formula, space group, measured, functional, result
bertrandite (Be4Si2O9H2), -, -, PBE, formation energy from the elements -2.46 eV atom⁻¹
orthorhombic Ni3Nb, "Pmmn, #59", "formation enthalpy -127.2 kJ/mol, or -0.3296 eV/atom (powder, calorimetry)", HSE06, formation energy from the elements -0.22 eV atom⁻¹
trigonal rubidium iron molybdate, "P-3m1, #164", RbFeMo2O8 (P-3): ordered moment 3.9 μB (for Fe), r²SCAN+D4, site-resolved spin magnetic moment of Fe 3.94 Bohr magnetons
antifluorite disodium selenide, -, "a = 6.81 Å (fluorite, X-ray diffraction)", r²SCANh, unit-cell parameter a 6.781 angstrom